[DFT-LDA] Cs2Rb2NBr (space group Pm), fixed Cs2Rb2NCl cell (remark: doubtful): DOS near EF (about ±0.4 eV) = 0.198 states/eV per atom
[DFT (PBE)] CrGaBr6, isolated sheet: calculated E_gap = 1.69 eV
[MACE-MPA-0 (machine-learned potential)] InGa4AlN6 (space group P3m1): formation energy from the elements = -0.55 eV/atom
[HSE06@PBE] Al2InGaO6 (space group R3), +0.8% uniaxial strain along [11-20]: calculated E_gap = 4.73 eV
[DFT (PBEsol)] NbSeS, isolated sheet, fixed MoSeS cell: calculated E_gap = 0.00 eV
[DFT (PBE)] SrCdAlSi2 (space group P3m1): unit-cell parameter a = 4.308 Å, unit cell dimension c = 7.564 Å, calculated density = 3.869 g/cm3, average nearest-neighbour interatomic distance = 2.730 Å
[r2SCAN meta-GGA] Ga5InN6 (space group P3m1), under biaxial strain of +1% in the (0001) plane: orientationally averaged effective hole mass (harmonic average) = 0.596 m0, strain energy per atom = 2.849 meV per atom, direction-averaged in-plane stress σip (positive for tension) = 3.764 GPa
[DFT (PBEsol)] Ti2PdAg (space group Pmm2): formation energy from the elements = -0.24 eV/atom
[DFT (PBE)] GaYSb2 (space group P3m1): calculated direct gap Eg,dir = 0.279 eV
[DFT (PBEsol)] PdRuCo4Pt2 (space group P2/m): calculated density = 13.60 g/cm3, average nearest-neighbour interatomic distance = 2.582 Å, unit-cell parameter a = 4.596 Å, cell length b = 2.634 Å, unit cell dimension c = 8.545 Å, lattice parameter β (conventional cell) = 100.2 deg
[DFT (PBE)] CdPtH6 (space group R-3): polycrystalline shear modulus in the Voigt-Reuss-Hill approximation = 14.64 GPa, Young's modulus (Voigt–Reuss–Hill average) = 37.40 GPa, elastic modulus C11 = 50.20 GPa, elastic modulus C12 = 10.18 GPa, elastic modulus C13 = 15.39 GPa
[SevenNet-l3i5 (machine-learned potential)] scandium orthotantalate (ScTaO4) (space group I-4m2): atomic volume = 13.5 A^3/atom
[AM05] inverse spinel magnesium orthostannate (space group Imma): calculated direct gap Eg,dir = 2.414 eV
[DFT-LDA] CdSiSe2 (space group P-6m2): calculated E_gap = 0.00 eV
[DFT (PBEsol)] ordered Cd0.5Mg0.5Te (space group P3m1), under biaxial strain of +0.8% in the (0001) plane: calculated direct gap Eg,dir = 1.259 eV
[HSE06 hybrid DFT] Pb3Hg3S3TeSe2 (space group P31m): calculated E_gap = 0.95 eV
[PBE+U] Ni2Tc2O7 (space group I41/amd): atomic volume = 11.3 A^3/atom
[rigid-ion Morse (force field)] rock-salt burnt lime, +3% (001) biaxial strain, out-of-plane dimension fixed: strain energy per atom = 20.88 meV per atom, direction-averaged in-plane stress σip (positive for tension) = 7.412 GPa
[DFT (PBE)] ordered Cd0.5Zn0.5Se (space group P-4m2): atomic volume = 26.4 A^3/atom
[WC] alpha-strontium disilicide: formation energy from the elements = -0.42 eV/atom [measured: SrSi2 (I41/amd): formation enthalpy = -120.9 kJ/mol, or -0.4177 eV/atom (298 K, Knudsen effusion mass spectrometry and weight loss)]
[DFT (PBEsol)] Cd2Sn2AsP3 (space group Cm) (remark: doubtful: it includes the strain energy of another functional's geometry): energy relative to the C2 ordering = 26.67 meV per atom
[DFT (PBEsol)] ordered HgS0.5Se0.5 (space group Pmn21): atomic volume = 27.2 A^3/atom
[r2SCAN meta-GGA] ZrTa2W2C5 (space group Imm2): formation energy from the elements = -0.42 eV/atom
[PBE0@PBE] ordered In0.5Ga0.25Al0.25N (space group P3m1), under uniaxial strain of +2.4% in the [0001] direction, other dimensions fixed: calculated E_gap = 1.89 eV
[revTPSS] ordered Sn0.625Si0.375 (space group P1): atomic volume = 25.4 A^3/atom
[PET-MAD-S 1.6 (machine-learned potential)] TiTa2NbC4 (space group P2/m), under biaxial strain of +0.75% in the (001) plane: strain energy per atom = 1.665 meV per atom, direction-averaged in-plane stress σip (positive for tension) = 3.256 GPa
[PET-MAD-S 1.6 (machine-learned potential)] HfTiNbN3 (space group P3m1): compression modulus = 228 GPa
[DFT (PBEsol)] La2FeTiO6 (space group P4/mmm) (remark: doubtful): maximum atom-resolved spin moment = 1.658 μ_B
[PET-OMat-S (machine-learned potential)] Hg3S2Se (space group P3m1): lowest q = 0 optical phonon frequency ν_opt (minus sign if imaginary) = 22.52 cm-1
[PET-OMat-S (machine-learned potential)] NaAgCl2 (space group P3m1): polycrystalline shear modulus in the Voigt-Reuss-Hill approximation = 8.90 GPa, Young's modulus (Voigt–Reuss–Hill average) = 24.41 GPa, elastic modulus C11 = 46.03 GPa, elastic modulus C12 = 25.59 GPa, elastic modulus C13 = 24.68 GPa, elastic modulus C33 = 43.75 GPa
[DFT (PBEsol)] wurtzite aluminium antimonide (space group P63mc), under biaxial strain of +0.75% in the (0001) plane: strain energy per atom = 1.170 meV per atom, direction-averaged in-plane stress σip (positive for tension) = 0.873 GPa
[DFT (PBE)] Hf3N2O3 (space group Cmcm): CBM effective mass = 0.90 m0